r2SCAN meta-GGA predicts that Ge3Sn2Pb3 [Fmm2] has a formation energy from the elements of 0.17 eV/atom.

DFT (PBEsol) gives Co$_2$Sb$_2$TeS [P2$_1$] an E$_{mix}$ (ref. CoSbS and CoSbTe, both P21/c) of 67.35 meV atom⁻¹.

HSE06 hybrid DFT gives the (10-10) surface of Hf3Ir3GaGe2 [P-62m] (11.3 Å film) a WF of 4.13 eV.

HSE06 hybrid DFT predicts that the (001) face of NbPt$_2$Pd$_6$ [C2/m] (17.7 Å thick film) has a WF of 4.94 eV.

r2SCAN+D3(BJ) gives a neutral La interstitial in La6CN2O3 [C2/m] (36-atom cell) an average DOS within approximately ±0.4 eV of the Fermi level of 0.315 states/eV per atom.

HSE06 hybrid DFT predicts that ScZr$_2$NbC$_4$ [Imma] has a formation energy from the elements of -0.84 eV/atom.

optB88-vdW predicts that As substituting for S (site 3 of 3) in Hg6S5Te [C2] (1 in 15) (remark: doubtful: it includes the strain energy of another functional's geometry) has an energy of substitution of 1.39 eV.

DFT-LDA predicts that a neutral gallium monovacancy (V$_{\mathrm{Ga}}$) in Na$_2$Ga$_2$SSe$_3$ [C2] (calculated in a cell of 48 atoms) has a total spin moment m$_s$ of the cell of 0.979 μB and a maximum local spin moment of 0.159 μB.

HSE06 hybrid DFT predicts that the (001) face of YRuO$_4$ [P2$_1$/c] (7.2 Å thick film) (remark: doubtful: it includes the strain energy of another functional's geometry) has a surface formation energy of 1.08 J/m2.

MACE-MPA-0+D3(BJ) (machine-learned potential) predicts that Y4AlGa3O12 [P-1] has a formation energy from the elements of -3.11 eV/atom.

HISS gives PdAu3Al [C2/m] an average DOS within approximately ±0.2 eV of the Fermi level of 0.226 states/eV per atom.

DFT (PBEsol) predicts that ScMn6Sn6 [P6/mmm] has a cell parameter a of 5.327 Å and a unit cell dimension c of 8.795 Å. Experiment gives it a = 5.465, c = 8.961 Å (powder X-ray diffraction).

DFT-LDA gives a neutral nitrogen monovacancy (V$_{\mathrm{N}}$) (next to 3 Ga and 1 In) in InGaN$_2$ [R3m] (28-atom supercell, referenced to the pure elements) (remark: doubtful: it includes the strain energy of another functional's geometry) a formation energy E$_f$ of 3.29 eV.

N12-SX gives a substitutional indium impurity at the thallium site (In$_{\mathrm{Tl}}$) (site 1 of 2) in Tl$_6$SI$_4$ [P4/mnc] (1 of 24 replaced) a computed width of the largest electronic gap close to E$_F$ of 2.240 eV and a computed gap between the highest occupied and lowest unoccupied levels of 2.240 eV. In experiments on undoped Tl6SI4 (P4/mnc), the band gap is 2.04 eV.

PET-OMat-S (machine-learned potential) predicts that a substitutional lead dopant (Pb$_{\mathrm{Ge}}$) in hexagonal-diamond germanium (1 of 48 replaced) has an energy of substitution of 0.84 eV.

r2SCAN+rVV10 predicts that Sc6Rh5Ge [Immm] has an average DOS within approximately ±0.4 eV of the Fermi level of 0.443 states/eV per atom.

DFT (PBEsol) predicts that the (110) face of Pt$_5$PdZn$_4$ [P4/mmm] (7.9 Å thick film) has an average DOS within approximately ±0.2 eV of the Fermi level of 0.539 states/eV per atom.

DFT (PBEsol) gives InGa$_3$AlP$_5$ [Cm] a computed smallest valence-to-conduction band gap at the same k-point of 1.348 eV.

DFT (PBEsol) gives the (11$\bar{2}$0) face of Ti$_4$CuGaN$_2$ [P$\bar{6}$m2] (5.9 Å thick film) a WF of 3.25 eV.

HSE06 hybrid DFT predicts that the (110) face of SrPtAs [I4$_1$md] (13.6 Å thick film) has a WF of 3.61 eV.

r2SCAN meta-GGA gives Y$_4$BSe$_2$S [Cmmm] a compression modulus of 82 GPa.

HSE12s gives the (001) face of Y$_2$FeC$_2$ [C2/m] (5.6 Å thick film) (remark: doubtful: it includes the strain energy of another functional's geometry) a surface formation energy of 1.63 J/m2.

BEEF-vdW predicts that a neutral Mg vacancy (site 1 of 2) in Mg3Ga [R-3m] (32-atom cell, Mg-rich) (remark: doubtful: it includes the strain energy of another functional's geometry) has a formation energy E$_f$ of 0.50 eV.

vdW-DF3-opt2 predicts that the (110) face of Ta$_5$Mo$_4$Pt [P4/mmm] (6.8 Å thick film) has a computed VBM–CBM gap of 0.00 eV.